{"compound": "KFeSe2", "space_group": "C2/c", "system": "neutral vacant K site, 32-atom simulation cell", "method": "RPBE", "remark": "doubtful", "M_tot per cell [μB]": 0.092, "maximum spin magnetic moment on a single atom [μB]": 3.119}
{"compound": "TiSiC2", "space_group": "P3m1", "system": "In substituting for Si (site 3 of 3), 16.7% In", "method": "optB88-vdW", "remark": "doubtful", "M_tot per cell [μB]": 0.306, "maximum spin magnetic moment on a single atom [μB]": 0.195}
{"compound": "CeTe3 (cerium tritelluride)", "space_group": "Cmcm", "system": "ultrathin sheet, number of layers: 1", "method": "rev-vdW-DF2", "average distance from each atom to its closest neighbor [Å]": 3.182, "thickness between the outermost atoms [Å]": 9.046, "unit cell dimension a [Å]": 4.407}
{"compound": "nickeline (nickel monoarsenide)", "space_group": "P63/mmc", "system": "(10-10) surface plane, film thickness 12.7 Å", "method": "GGA-PBE", "work function φ [eV]": 4.9}
{"compound": "AgGaAsBr", "space_group": "Cc", "system": "(010) surface plane, film thickness 4.2 Å", "method": "WC", "ionization potential [eV]": 5.6}
{"compound": "WTiTe2Se2", "system": "ultrathin sheet", "method": "WC", "work function φ [eV]": 5.0}
{"compound": "In2Bi", "space_group": "P63/mmc", "method": "GGA-PBEsol", "DOS within ~0.4 eV of EF [states/eV per atom]": 0.442}
{"compound": "ordered Sn0.25Si0.75", "space_group": "C2/m", "system": "Bi-on-Sn substitution, 1 out of 8", "method": "PET-OMAD-S (machine-learned potential)", "ΔE_sub [eV]": 0.7}
{"compound": "PbMg5TeSSe4", "space_group": "Cm", "method": "PET-OMat-S+D3(BJ) (machine-learned potential)", "remark": "doubtful: the cell and its end members may not have kept one structure", "mixing energy relative to PbMg5S2Se4 and PbMg5Te2Se4 in the Cm structure [meV atom⁻¹]": 19.07}
{"compound": "MgZn3S3Te", "space_group": "Amm2", "method": "GGA-PBE", "incompressibility [GPa]": 57}
{"compound": "rock-salt LuSe", "space_group": "Fm-3m", "system": "(110) surface, 15.9 Å film", "method": "PET-OMat-S (machine-learned potential)", "surface formation energy [J/m^2]": 0.6}
{"compound": "LaY3Zr4O14", "space_group": "R-3m", "method": "LAK", "CBM effective mass [m_e]": 0.81}
{"compound": "GeBi3SbTe7", "space_group": "P3m1", "system": "As-on-Te substitution (site 7 of 7), 4.76% As doping", "method": "rev-vdW-DF2", "calculated largest energy gap near the Fermi level [eV]": 0.240, "calculated energy separation between the highest filled and lowest empty states [eV]": 0.000}
{"compound": "Bi2Te3 (dibismuth tritelluride)", "space_group": "R-3m", "system": "ultrathin sheet, 3-layer", "method": "r2SCAN+D4", "calculated bandgap [eV]": 0.7, "measured": "Bi2Te3 (rhombohedral tetradymite, R-3m): band gap = 0.14 eV (film, 10 layers, 300 K, ARPES)"}
{"compound": "Cd4HgS5", "space_group": "Cm", "system": "neutral Hg-on-Cd antisite (site 4 of 4), 30-atom cell", "method": "GGA-PBE", "mean outward relaxation of the nearest neighbours around the defect [Å]": 0.021, "largest displacement of a host atom [Å]": 0.023}
{"compound": "trigonal elemental selenium", "space_group": "P3121", "system": "neutral H in an interstitial position, 27-site supercell, all Δμ = 0 relative to the elemental phases", "method": "DFT-LDA", "remark": "doubtful: it includes the strain energy of another functional's geometry", "E_form [eV]": 0.7}